DFT results

compound; symmetry; system; functional; remark; result; experiment
Na8Cd3S7; Imm2; start: r²SCAN; G₀W₀@r²SCAN; -; "lowest direct Eg^QP (G0W0 from r2SCAN) 3.65 eV; r2SCAN-based G0W0 direct–fundamental gap difference 0.00 eV"; -
LiBaAgS2; I-4m2; -; HSE06; -; "theoretical Eg^dir 2.30 eV; crystallographic density Dx 4.86 g/cm^3; decomposition energy (negative if stable) 49 meV atom⁻¹"; -
Ca3Br2F4; I4/mmm; -; HSE06; -; "theoretical Eg^dir 6.35 eV; crystallographic density Dx 3.40 g/cm^3; decomposition energy (negative if stable) 1 meV atom⁻¹"; -
SrHgPb; P63mc; -; r2SCAN; -; net spin moment 0.00 μ_B/atom; -
Rb2RuTaO6; Imm2; -; r²SCAN+rVV10; -; net spin moment 0.00 μ_B/atom; -
CsSmO2; P63/mmc; -; PBE; 4f levels left out; theoretical band gap 2.91 eV; -
LuScCm2O6; C2/m; -; r2SCAN; -; theoretical band gap 2.58 eV; -
Y2O2Se; P-3m1; -; PBE; -; theoretical Eg^dir 2.47 eV; -
FeCoPt2; P4/mmm; -; r2SCAN; -; "maximum local moment m_max 3.28 μ_B; magnetisation μ0M 1.28 T; magnitude of the spin polarisation P at the Fermi energy 56 %"; -
CaCu5-type ThCo5; -; double counting: fixed, kelvin: 600; PBEsol+DMFT at 600 K with a fixed double counting; -; magnetic-ion share of the DMFT DOS at the gap edge where that share is smaller (0 if gapless or if a wide band sets the gap) 0.0 %; -
ScVO3; Cc; -; r2SCAN; -; formation energy -3.22 eV atom⁻¹; -
La4Cu2O4Se3; R-3m; -; r²SCAN+rVV10; -; net spin moment 0.00 μ_B/atom; -
V3AuN; Pm-3m; -; r2SCAN; -; average volume per atom 12.7 Å3/atom; -
MnWO4; F-43m; -; PBE; -; "maximum local moment m_max 3.83 μ_B; magnetisation μ0M 0.00 T; E(lowest non-FM order) − E(FM) -27 meV per magnetic atom"; MnWO4 (wolframite, monoclinic P2/c): ordered moment 4.5 μB (for Mn, 9 K, neutron diffraction)
YU4N5; P4/nmm; no spin; r2SCAN; -; "shear modulus 84.2 GPa; elastic modulus (E) 224 GPa"; -
defect chalcopyrite ZnGa2Te4; -; -; HSE06; -; theoretical band gap 1.89 eV; band gap 1.35 eV (defect chalcopyrite, 298 K, structure assignment uncertain)
Sn2(BF4)F3; C2/m; species: BF3, start: crystal; r²SCAN+rVV10; the crystal is unstable; mean energy to give off all its BF3 as a solid 0.56 eV per formula unit; -
FeGe2SbO8; Pm; -; r²SCAN+U; -; formation energy -1.75 eV atom⁻¹; -
MgIrBe; Pnma; -; PBE; -; "crystallographic density Dx 9.06 g/cm^3; energy of cohesion 4.55 eV atom⁻¹; DOS at the Fermi level 0.37 per eV per atom"; -
Dy2CoCrO6; P21/c; -; BEEF-vdW; 4f moments left out; "maximum local moment m_max 2.29 μ_B; magnetisation μ0M 0.00 T; E(lowest non-FM order) − E(FM) -15 meV per magnetic atom"; -
KPbAs; P63/mmc; -; r2SCAN; -; average volume per atom 28.5 Å3/atom; -
NaZnSb; P63/mmc; -; HSEsol; -; net spin moment 0.00 μ_B/atom; -
BaHfWO6; P312; -; PBE0; -; average volume per atom 15.8 Å3/atom; -
Na2FeCl4; Cmmm; -; r²SCAN+rVV10; -; "crystallographic density Dx 2.50 g/cm^3; energy of cohesion 3.49 eV atom⁻¹"; -
CoMn2F6; C2/m; -; r²SCAN+U; -; formation energy -2.73 eV atom⁻¹; -
RbBiHf2O6; Cm; -; HSEsol; -; "theoretical Eg^dir 5.06 eV; crystallographic density Dx 8.82 g/cm^3; decomposition energy (negative if stable) 14 meV atom⁻¹"; -
MnCuAsS; Cmcm; -; r²SCANh; -; "r²SCANh bandgap Eg 0.76 eV; difference between the direct and fundamental band gaps (r2SCANh) 0.00 eV"; -
SrCoF6; R-3m; -; r²SCAN+U; -; formation energy -2.76 eV atom⁻¹; -
Ti2Ag; I4/mmm; -; r2SCAN; -; "shear modulus 49 GPa; elastic modulus (E) 130 GPa"; -
Sr3As2S; P-62m; -; PBE; -; average volume per atom 30.6 Å3/atom; -
FeO(SO4); P4/n; -; r²SCAN+U; -; theoretical band gap 0.00 eV; -
Ac2NiMnO6; I4/m; -; r²SCAN+U fit to orders, Monte Carlo; -; Curie temperature from energy mapping 322 K; -